{"compound": "Hf5Hg", "space_group": "P4/mmm", "method": "r2SCAN", "theoretical bandgap energy [eV]": 0.0}
{"compound": "cubic GaSb", "method": "r2SCAN", "mean κ_lat (T = 300 K) [W/m-K]": 38.10, "directionally averaged lattice thermal conductivity at room temperature without isotope scattering [W/m-K]": 39.09, "measured": "thermal conductivity 0.35 W/(cm K) (cubic, 298 K)"}
{"compound": "ScAsO4", "space_group": "I4_1/a, No. 88", "method": "PBEsol", "K0 [GPa]": 174}
{"compound": "Re2NiO8", "space_group": "P-3m1, No. 164", "system": "+3% biaxial strain in the (0001) plane, other dimensions held", "method": "RS-DDH", "largest local spin magnetic moment μ_spin [μB]": 1.787}
{"compound": "CoMg2O3", "space_group": "P-3m1, No. 164", "method": "BEEF-vdW", "net magnetization [μ_B/atom]": 0.5}
{"compound": "Mg2K3F7", "space_group": "I4/mmm, No. 139", "method": "PBEsol", "K0 [GPa]": 57}
{"compound": "La4Ba3O9", "space_group": "R32, No. 155", "method": "PBEsol", "electron effective mass m* [m₀]": 0.55}
{"compound": "Ga2Se2Te", "space_group": "I4_1md, No. 109", "method": "HSE06", "mean atomic volume [A^3/atom]": 30, "measured": "volume 28.26 Å³/atom (diffraction)"}
{"compound": "Sc3C2", "space_group": "R-3c, No. 167", "method": "LDA", "mean atomic volume [A^3/atom]": 14}
{"compound": "W2CGe", "space_group": "R3m, No. 160", "method": "HSE12", "theoretical bandgap energy [eV]": 0.0}
{"compound": "Pt2SSe", "space_group": "P-4m2", "system": "-2% uniaxial strain along [110]", "method": "r2SCANh", "theoretical Eg^dir [eV]": 1.214}
{"compound": "ZrBaO3", "space_group": "I4/mcm, No. 140", "method": "rigid-ion Morse (force field)", "remark": "doubtful", "mean atomic volume [A^3/atom]": 15, "measured": "ZrBaO3 (Pm-3m): volume 14.73 Å³/atom (diffraction)"}